When In2Rb4Te5 in P-1, triclinic is calculated with G0W0 with spin-orbit coupling, the calculated bandgap energy is 2.71 eV.

We ran HSE06 on ZnLa2BaO5 in I4/mcm, tetragonal and found that its calculated bandgap energy is 4.67 eV. In the lab, it shows an optical gap of 4.7 eV (roughly, from a Tauc plot for an indirect gap, at an unstated temperature, by diffuse reflectance, on a powder).

When NaAg7P8O28 in C2, monoclinic is calculated with HSE06, the calculated bandgap energy is 1.04 eV.

We ran HSE06 on CsLi2BS3 in Pnma and found that its calculated bandgap energy is 4.14 eV.

We ran HSE06+D3 on kochkarite (Bi4PbTe7) and found that its calculated bandgap energy is 0.68 eV. In the lab, it shows a band gap of 0.2 eV.

When AlLi3GeO5 in Pna2_1, orthorhombic is calculated with HSE06, the calculated bandgap energy is 6.08 eV.

We ran HSE06 on Zn2CdMg2Se5 in I-4m2, tetragonal and found that its calculated bandgap energy is 2.49 eV.

When chalcopyrite MgSiAs2 in I-42d is calculated with r²SCAN, the calculated bandgap energy is 1.50 eV. In the lab, it shows an optical gap of 1.83 eV (at an unstated temperature).

We ran r²SCAN on SnTa8 in C2/m, monoclinic and found that its calculated bandgap energy is 0.00 eV.

We ran r²SCAN on Au4V in I4/m, tetragonal and found that its calculated bandgap energy is 0.00 eV.

When double perovskite ReLa2LiO6 is calculated with HSE06, the calculated bandgap energy is 1.56 eV.

When NaRb2SbCl6 in Fm-3m, cubic is calculated with HSE06, the calculated bandgap energy is 3.89 eV.

We ran GW (G0W0 from r2SCAN) on double perovskite Ca3TeO6 (start: r²SCAN) and found that its calculated bandgap energy is 6.34 eV.

When AlGaTe2Se in Cc, monoclinic is calculated with HSE06, the calculated bandgap energy is 2.13 eV.

When orthorhombic SiS2 in Ibam, orthorhombic is calculated with HSE06+D3, the calculated bandgap energy is 3.75 eV.

When CuSr2Si in R3m, rhombohedral is calculated with r²SCAN, the calculated bandgap energy is 0.00 eV.